DFT (PBEsol) gives Hf3TiO8 (hafnium titanium oxide) (space group Amm2) a calculated direct band gap of 2.863 eV.
PBE0@PBE predicts that CdZn3S2Te2 (space group Cmm2) (+0.5% uniaxial strain along [001]) has a calculated direct band gap of 2.204 eV.
When unstrained AlAs (zincblende, F-43m) is measured, the smallest direct gap is 3.03 eV (300 K, excitonic gap, high impurity content, photoluminescence). rev-vdW-DF2 predicts that WZ aluminum arsenide (+3% (0001) biaxial strain) has a calculated direct band gap of 1.140 eV.
Experiment gives unstrained InSbSe3 (Pnma) a band gap of 0.92 eV (optical measurement). HSE06 hybrid DFT predicts that InSbSe3 (space group R3m) (constrained to the BiSbSe3 lattice) has a calculated direct band gap of 0.871 eV.